Computed values

Compound & Space group & Case & Functional & Remark & Result & measured \\
\hline
tetragonal CaBaSb & #129 & (100) surface, 12.3 Å thick film & DFT-HSE06 & - & theoretical E$_{gap}$ 0.00 eV & - \\
tetragonal PdKCsH$_4$ & #119 & point defect H$_{\mathrm{i}}^{×}$, 56-site supercell & DFT-HSE06 & - & largest displacement of a host atom 0.130 angstrom & - \\
monoclinic Tl$_4$SSe & #12 & - & PET-OMat-S (machine-learned potential) & - & VRH shear modulus G 5.06 GPa; Hill-averaged Young's modulus 13.00 GPa; Poisson's ratio (Hill) 0.285; polycrystalline longitudinal elastic wave velocity v$_l$ 1.508 km s⁻¹; transverse acoustic velocity v$_T$ in polycrystalline form 0.827 km s⁻¹; θ$_D$ from elastic constants 84.11 K & - \\
Y2Rh3Sn5 & Cmc21 & Cd substituting for Sn (site 2 of 5), 5% Cd & DFT-HSE06 & - & DOS within ~0.4 eV of E$_F$ 0.352 states/eV per atom & - \\
tetragonal Al$_4$Co & #139 & - & DFT-r2SCAN & - & lattice parameter along the a axis 2.750 angstrom; lattice constant c 18.76 angstrom & - \\
rhombohedral AlAuS$_2$ & #166 & (10$\bar{1}$0) surface, 10.2 Å thick film & DFT-r2SCAN & - & EA 5.79 eV & - \\
CaMgAl4 & F-43m & - & DFT-PBEsol & - & DOS within ~0.4 eV of E$_F$ 0.489 states/eV per atom; VRH shear modulus G 26.43 GPa; Hill-averaged Young's modulus 69.30 GPa; elastic stiffness c11 102.5 GPa; elastic stiffness c12 40.27 GPa; elastic stiffness c44 23.70 GPa & - \\
monoclinic GeSi$_3$ & #6 & point defect V$_{\mathrm{Si}}^{×}$ (site 2 of 12), 32-site supercell & DFT-PBEsol & - & mean radial displacement of the defect's first coordination shell (positive outward) 0.388 angstrom; largest displacement of a host atom 0.703 angstrom & - \\
tetragonal AuV$_8$ & #139 & (110) surface, 6.3 Å thick film & DFT-r2SCAN & - & DOS within ~0.2 eV of E$_F$ 1.539 states/eV per atom & - \\
tetragonal GaCo$_4$Sc$_5$ & #123 & (110) surface, 8.8 Å thick film & DFT-PBEsol & - & DOS within ~0.2 eV of E$_F$ 0.844 states/eV per atom; highest spin moment of any atom 0.000 μB & - \\
orthorhombic AuPd & #51 & (100) surface, 4.7 Å thick film & MS1 & - & workfunction 5.31 eV & - \\
wolframite-type MoMgO$_4$ & #13 & - & GW (G₀W₀@r2SCAN) & - & theoretical widest band gap in the vicinity of the Fermi level 4.450 eV; theoretical energy separation between the highest filled and lowest empty states 4.450 eV & MoMgO4 (C2/m): band gap = 4.97 eV (single crystal, optical absorption edge) \\
tetragonal AgFeSc$_2$ & #123 & - & DFT-PBEsol & - & DOS within ~0.2 eV of E$_F$ 0.538 states/eV per atom; average electron speed at the Fermi level 4.422 10⁵ m/s & - \\
monoclinic TeSe$_2$ & #12 & 2D sheet, 3-layer & r2SCAN+rVV10 & - & EA 4.14 eV & - \\
DyCuSi & P63/mmc & (11-20) surface, 6.1 Å film & DFT-PBEsol & - & mean nearest-neighbor separation 2.517 angstrom; separation of the film's two opposite outermost atomic planes 4.208 angstrom; minimum distance between any two atoms 2.304 angstrom & - \\
triclinic InNaSb & #1 & point defect V$_{\mathrm{In}}^{×}$ (9-fold site), 36-atom cell, μ$_i$ = μ$_i$(pure element) & PET-MAD-S 1.6 (machine-learned potential) & doubtful & E$_{form}$ 1.34 eV & - \\